HSE06 predicts that tetragonal Mg4SeSTe2 in I-4 has a mean atomic volume of 29 Å³ per atom. PBEsol gives tetragonal Ti4Nb4Zn in I4/mmm a mean atomic volume of 16 Å³ per atom. r2SCAN+rVV10 gives tetragonal Ir2PtNiAl4 in P4mm a mean atomic volume of 13 Å³ per atom. PBEsol gives triclinic Au8ZnAl2 in P-1 a mean atomic volume of 17 Å³ per atom. r2SCAN+D3(BJ)-ATM predicts that tetragonal VCu2 in I4/mmm has a mean atomic volume of 12 Å³ per atom. LDA predicts that monoclinic Mg2Cd2Zn2Se5S in C2 has a mean atomic volume of 25 Å³ per atom. PBEsol gives tetragonal CdHg4SSe4 in I-4m2 a mean atomic volume of 28 Å³ per atom. r2SCAN gives VMoO5 in Cm a mean atomic volume of 12 Å³ per atom. As measured, VMoO5 (P4/n) has a volume of 13.30 Å³/atom (diffraction). PET-OMat-S (machine-learned potential) predicts that FePd3Cu in Cmcm has a mean atomic volume of 14 Å³ per atom. r2SCAN+rVV10 gives orthorhombic TiCoP in Pnma a mean atomic volume of 12 Å³ per atom. PET-OMAD-S (machine-learned potential) gives B82-Zr2Al a mean atomic volume of 20 Å³ per atom. SG4 gives tetragonal Mg5Zr4 in I4/mmm a mean atomic volume of 22 Å³ per atom. PBEsol predicts that monoclinic Cs2PuO2Cl4 in C2/m has a mean atomic volume of 30 Å³ per atom. Measurements on Cs2PuO2Cl4 (C2/m) find a volume of 28.58 Å³/atom (100 K, diffraction). MACE-MPA-0 (machine-learned potential) gives Be3HgTe2S2 in Cmm2 a mean atomic volume of 21 Å³ per atom. PBEsol predicts that tetragonal In4SiCS2 in I-42m has a mean atomic volume of 23 Å³ per atom. PBEsol predicts that tetragonal CsRh2As2 in I4/mmm has a mean atomic volume of 23 Å³ per atom. r2SCAN predicts that triclinic Cd2BiSbAs2O10 in P1 has a mean atomic volume of 14 Å³ per atom. PBEsol predicts that monoclinic InCu3Ni2Sn2 in C2/m has a mean atomic volume of 15 Å³ per atom. MACE-MPA-0 (machine-learned potential) gives monoclinic Na2Li2NpO5 in Cm a mean atomic volume of 12 Å³ per atom. HSE06+D3 gives trigonal TeP2O6ClF in P3 a mean atomic volume of 17 Å³ per atom. PET-OMat-S (machine-learned potential) predicts that monoclinic VPdAg in C2/c has a mean atomic volume of 15 Å³ per atom. r2SCAN gives monoclinic Mg2PtAg2Pd in Pm a mean atomic volume of 16 Å³ per atom. HSE06 gives triclinic Nb3V3Mo6Si4 in P1 a mean atomic volume of 14 Å³ per atom. PBEsol predicts that orthorhombic BAl3Sb2As2 in Cmm2 has a mean atomic volume of 23 Å³ per atom. r2SCAN+D3(BJ) predicts that monoclinic Au2As2SeS in Pc has a mean atomic volume of 23 Å³ per atom. r2SCAN+rVV10 predicts that rock-salt GeTe has a mean atomic volume of 26 Å³ per atom. As measured, it has a volume of 27.27 Å³/atom (diffraction). r2SCAN gives trigonal MgYNi2Ga2 in P-3m1 a mean atomic volume of 17 Å³ per atom. PBEsol gives orthorhombic CoAgAl2 in Cmme a mean atomic volume of 14 Å³ per atom. WC predicts that RbKAuBr4 in Pmmm has a mean atomic volume of 35 Å³ per atom. PBEsol gives CuGaSe2 in I-42m a mean atomic volume of 23 Å³ per atom. In the lab, CuGaSe2 (I-42d) shows a volume of 21.76 Å³/atom (293 K, diffraction). r2SCAN gives tetragonal NaHgPS4 in I-4 a mean atomic volume of 27 Å³ per atom. r2SCAN gives orthorhombic CdHg3ZnSe5 in Imm2 a mean atomic volume of 28 Å³ per atom.